Calculated properties

At the PBEsol level, PtCoOSe (space group R3m) (+1.6% biaxial strain in the (0001) plane) shows a unit-cell edge length a of 3.116 Å, a c of 19.67 Å, a crystallographic density Dx of 10.51 g/cm3, a ⟨dNN⟩ of 2.051 Å, a shortest Pt nearest-neighbour distance of 1.975 Å and a d_max from Pt to its first coordination shell of 1.975 Å. At the PET-OMat-S+D3(BJ) (machine-learned potential) level, α-PbO2-type SnO2 shows a G_VRH of 79.22 GPa, a Hill Young's modulus EH of 206.5 GPa, a total energy with respect to the rutile-type structure of 12.28 meV per atom, a Hill-averaged Poisson ratio of 0.303, an isotropic aggregate VP of 6.398 km/s and a polycrystalline transverse sound velocity of 3.399 km/s. In the lab, SnO2 (P42/mnm) shows a shear modulus of 101.7 GPa, a Young's modulus of 230 GPa (typical, dense ceramic) and a Poisson's ratio of 0.29 (single crystal, Voigt-Reuss-Hill average of ultrasonic elastic constants). In the lab, SnO2 (cassiterite, P42/mnm) shows a longitudinal speed of sound of 6.95 km/s. In the lab, SnO2 (rutile, P42/mnm) shows a transverse speed of sound of 3.84 km/s. At the PBE level, cubic In3GaP4 (space group P-43m) shows an atomic volume of 25.3 Å³ per atom. At the r²SCAN+rVV10 level, TaMoS2Te2 (space group P3m1) (at 3 GPa) shows a theoretical bandgap of 0.00 eV. According to GFN1-xTB (tight binding), trigonal Sn5Si3 (space group P3m1) ((0001) plane strained biaxially by +0.75%) has an energy relative to the unstrained structure of 0.892 meV per atom and an average in-plane normal stress (+ tensile, − compressive) of 0.628 GPa. At the PBEsol level, rhombohedral Al2PAs (space group R3m) ((0001) plane strained biaxially by -0.5%) shows an energy relative to the unstrained structure of 0.619 meV per atom and an average in-plane normal stress (+ tensile, − compressive) of -0.875 GPa. At the PBEsol level, hcp Li shows a basal-plane ρλ of 9.271 10⁻¹⁶ Ω m² and a ρ0λ along c of 9.748 10⁻¹⁶ Ω m². At the PBE level, trigonal Te (+2.4% strain applied along the [0001] axis) (remark: without LO-TO splitting) shows a highest optical phonon frequency at Γ of 125 cm^-1. In the lab, unstrained Te (hexagonal (trigonal) tellurium, P3121) shows a highest zone-centre phonon of 141.1 cm⁻¹ (Raman). At the MACE-MPA-0 (machine-learned potential) level, tetragonal CaPbTi2O6 (space group P4mm) (under 10 GPa) shows an atomic volume of 11.6 Å³ per atom. At the r2SCAN level, a sheet of TiMoS2Se2 shows a density of states within about 0.2 eV of the Fermi energy of 0.547 states/eV per atom. According to revPBE, hexagonal ZrN (space group P63/mmc) ((10-10) plane strained biaxially by +1.5%) has a density of states within about 0.2 eV of the Fermi energy of 0.294 states/eV per atom. According to r2SCAN, tetragonal Sr2ZrNbO6 (space group P4/mmm) (remark: doubtful: it includes the strain energy of another functional's geometry) has a ΔHf of -3.29 eV/atom. According to PBEsol, tetragonal Pb2SnS2Se (space group I4mm) has a ΔHf of -0.50 eV/atom. At the WC level, orthorhombic MgZn3O4 (space group Amm2) shows an atomic volume of 12.4 Å³ per atom. At the PBE level, monoclinic ScCu3In2O6 (space group C2/m) (-2.25% strain applied along the [100] axis) shows a d_max from Cu to its first coordination shell of 1.838 Å and an avg. transverse strain εT of 0.961 %. According to HSE06, trigonal GaYN2 (space group P3m1) has a theoretical bandgap of 2.10 eV. According to PET-MAD-S 1.6 (machine-learned potential), cubic GeTe (space group Fm-3m) has an atomic volume of 26.6 Å³ per atom. Measurements on it find a volume of 27.27 Å³/atom (diffraction). According to GW (G0W0@PBE), cubic perovskite BaTiO3 has a theoretical bandgap of 3.05 eV. When it is measured, the band gap is 3.41 eV (thermal gap from high-temperature equilibrium conductivity (above 600 C), conductivity minimum vs PO2). According to PBE+D3(BJ), β-InSe has a bulk modulus K of 27 GPa. Experimentally, InSe (3-layer polytype, R3m) has a bulk modulus of 24 GPa (single crystal, single-crystal X-ray diffraction under pressure). At the RPBE level, Ga3PAs2 (space group P3m1) shows a me* of 0.05 mₑ. At the AM05 level, SnSiO4 (space group Cmmm) shows an atomic volume of 10.1 Å³ per atom. According to PBEsol, In2GaAlO6 (space group Cm) (+4.5% biaxial strain in the (001) plane) (remark: doubtful) has a mh* (harmonic average over directions) of 2.696 mₑ. At the PET-MAD-S 1.6 (machine-learned potential) level, monoclinic Ta3Nb3AsP5 (space group Cm) shows a bulk modulus K of 169 GPa. According to PET-OMat-S (machine-learned potential), hexagonal Mn2SbPb (space group P-6m2) has an atomic volume of 21.6 Å³ per atom.